{"formula": "NiCu", "sg": "Pm-3m, cubic", "xc": "WC", "volume per atom [Å³/atom]": 10.9}
{"formula": "α-cristobalite SiO2", "xc": "LDA", "volume per atom [Å³/atom]": 13.9, "measured": "volume = 14.27 Å³/atom (diffraction)"}
{"formula": "La2Ir2Ni", "sg": "Immm, orthorhombic", "case": "under biaxial strain of +1.5% in the (001) plane", "xc": "HSE06", "volume per atom [Å³/atom]": 21.2}
{"formula": "Rb2NaAsBr2Cl4", "sg": "I4/mmm, tetragonal", "xc": "PBEsol", "volume per atom [Å³/atom]": 29.3}
{"formula": "ordered Sr0.25Ca0.75O2", "sg": "P2, monoclinic", "xc": "SevenNet-0 (machine-learned potential)", "volume per atom [Å³/atom]": 13.6}
{"formula": "Mg2ZnO3", "sg": "P4/nmm", "xc": "PBEsol", "volume per atom [Å³/atom]": 9.5}
{"formula": "delafossite CuInO2", "sg": "R-3m", "case": "+1.5% uniaxial strain along [11-20]", "xc": "r2SCAN", "volume per atom [Å³/atom]": 13.8, "measured": "unstrained CuInO2 (R-3m): volume = 13.60 Å³/atom (diffraction)"}
{"formula": "Cs2ScBiTe4", "sg": "P2/m, monoclinic", "xc": "SCAN", "volume per atom [Å³/atom]": 38.6}
{"formula": "ZnAl2TiO6", "sg": "R3", "xc": "LDA", "volume per atom [Å³/atom]": 9.1}
{"formula": "ordered Cd0.2Zn0.8S0.2Se0.8", "sg": "R3m, rhombohedral", "xc": "vdW-DF3-opt1", "volume per atom [Å³/atom]": 22.9}
{"formula": "red ZnP2", "xc": "PBEsol", "volume per atom [Å³/atom]": 19.3, "measured": "volume = 19.82 Å³/atom (diffraction)"}
{"formula": "PbGe7", "sg": "I-42m, tetragonal", "xc": "r2SCAN+rVV10+SOC", "volume per atom [Å³/atom]": 24.5}
{"formula": "SrLaAgIn", "sg": "F-43m", "xc": "r2SCAN", "volume per atom [Å³/atom]": 30.4}
{"formula": "CaPN", "sg": "P2_1/m, monoclinic", "xc": "PET-OMAD-S (machine-learned potential)", "volume per atom [Å³/atom]": 16.3}
{"formula": "AlGa4N3O3", "sg": "Pmm2", "xc": "r2SCAN", "volume per atom [Å³/atom]": 12.1}
{"formula": "CdSnZn2Te4", "sg": "C2/m, monoclinic", "xc": "r2SCAN", "volume per atom [Å³/atom]": 26.5}